formula, space group, case, method, remark, result, expt.
ruthenium palladium platinum oxide (Ru₂PdPtO₈), No. 71, -, HSE06 hybrid DFT, -, formation energy per atom -0.7 eV atom⁻¹, -
SrAg5, P6/mmm, -, HISS, -, density of electronic states g(E) within roughly 0.2 eV on either side of the Fermi level 0.370 states/eV per atom, -
RbTl2CO3F, P21/m, -, SevenNet-0 (machine-learned potential), -, V/N 20 Å^3/atom, -
calcium ruthenium silicide (CaRuSi₂), No. 123, -, r2SCAN meta-GGA, -, density ρ 5.041 g/cm³; nearest-neighbor distance averaged over all atoms 2.654 angstrom; a-axis lattice constant 2.991 angstrom; lattice parameter c 7.266 angstrom; average distance from the Si site to its 5 nearest neighbors 2.598 angstrom, -
ordered Ba₀.₅Ca₀.₅AgSn, No. 44, "-2.25% equibiaxial strain in (100), other strain components zero", MACE-MPA-0 (machine-learned potential), without LO-TO splitting, highest-frequency Γ mode without LO–TO splitting 140 cm⁻¹, -
Sr₂GeO₄ (strontium orthogermanate), No. 40, -, HSE06 hybrid DFT, -, theoretical direct band gap 4.971 eV, -
Hf₃GeC, No. 63, at the lattice parameters of Hf₃SiC, HSE06 hybrid DFT, -, density of electronic states g(E) within roughly 0.2 eV on either side of the Fermi level 0.368 states/eV per atom, -
CaCuF4, P21/c, -, HSE06 hybrid DFT, -, largest single-site spin moment (m_max) 0.836 μ_B, -
MgZnO2, P-4m2, -, QSGW, -, theoretical direct band gap 5.558 eV, "MgZnO2 (alloy, P63mc): band gap 4.5 eV (film)"
YSc5WO12, P1, -, PET-MAD-S 1.6 (machine-learned potential), -, B_0 166 GPa, -
SnBrI₃, No. 4, -, EV93, -, theoretical band gap 1.7 eV, -
barium magnesium carbide (BaMgC₄), No. 65, -, DFT (PBEsol), without LO-TO splitting, highest-frequency Γ mode without LO–TO splitting 1903 cm⁻¹, -
Ru-Cu-Al compound RuCu₂Al₂, No. 156, -, MS2, doubtful: it includes the strain energy of another functional's geometry, formation energy per atom -0.1 eV atom⁻¹, -
Ra₂ZnTeO₆, No. 225, -, PET-MAD-S 1.6 (machine-learned potential), without LO-TO splitting, highest-frequency Γ mode without LO–TO splitting 606 cm⁻¹, -
tantalum chromium nitride (TaCr₂N), No. 65, -, SevenNet-l3i5 (machine-learned potential), doubtful: it relaxed to a cell whose proportions differ from the given one's by over 8%, V/N 12 Å^3/atom, -
MgGeZn2O4, Pmm2, -, r²SCAN-L, -, hole eff. mass (directional harmonic avg.) 1.651 m_e, -